{"formula": "Sn2SbBr", "sg": "P-6m2", "case": "(11-20) surface, 4.3 Å film", "xc": "r²SCAN", "electron affinity χ [eV]": 4.16}
{"formula": "KSbO3", "sg": "R-3", "case": "(11-20) surface, 10.8 Å film", "xc": "GGA-PBE", "electron affinity χ [eV]": 3.99}
{"formula": "SnSi3C4", "sg": "R3m", "case": "(11-20) surface, 8.1 Å film", "xc": "r²SCAN", "electron affinity χ [eV]": 4.85}
{"formula": "InGa3Se4", "sg": "Cm", "case": "sheet, 1 layer", "xc": "HSE06@PBE", "remark": "doubtful", "electron affinity χ [eV]": 3.72}
{"formula": "demicheleite-(I) (bismuth sulfide iodide)", "sg": "Pnma, #62", "case": "(010) surface, d_slab = 4.2 Å", "xc": "GGA-PBEsol", "electron affinity χ [eV]": 4.15, "measured": "BiSI (Pnma): electron affinity 4.3 eV (film, nanostructure, UPS ionisation energy minus optical gap)"}
{"formula": "HfO2 (hafnium dioxide)", "sg": "P42/nmc, #137", "case": "(100) surface, d_slab = 5.4 Å", "xc": "rVV10", "electron affinity χ [eV]": 2.55, "measured": "HfO2 (phase not stated): electron affinity 2.5 eV"}
{"formula": "(010) GaInAsP surface", "sg": "Pmc21, #26", "case": "d_slab = 21.5 Å", "xc": "GGA-PBE", "electron affinity χ [eV]": 4.24}
{"formula": "(001) Al4SiO8 surface", "sg": "C2/m, #12", "case": "d_slab = 14.8 Å", "xc": "LDA", "electron affinity χ [eV]": 4.45}